PBEsol run on Y₆In₂GaP₃ in C2/m finished: atomic volume = 24.6 Å³/atom
PET-OMat-S (machine-learned potential) run on PbCdSn2Te4 in P2/m, -2.4% uniaxial strain along [001] finished: atomic volume = 32.3 Å³/atom
r2SCAN run on 3R-LaCuO₂, (0001) plane strained biaxially by +2.4% finished: atomic volume = 18.6 Å³/atom [experiment: unstrained LaCuO2 (R-3m): volume = 18.10 Å³/atom (diffraction)]
LDA run on GaAl₃PN₂As in Pm finished: atomic volume = 15.0 Å³/atom
HSE06 run on SrRuRhP₂ in I-4m2 finished: atomic volume = 18.3 Å³/atom
PBEsol run on La₂CdSi in Pmmm finished: atomic volume = 26.1 Å³/atom
PET-OMat-S (machine-learned potential) run on AgAu₂InSb₂ in P-4m2 finished: atomic volume = 24.7 Å³/atom
PBEsol run on ordered Ta₀.₅Nb₀.₅W₃ in P4/mmm finished: atomic volume = 16.0 Å³/atom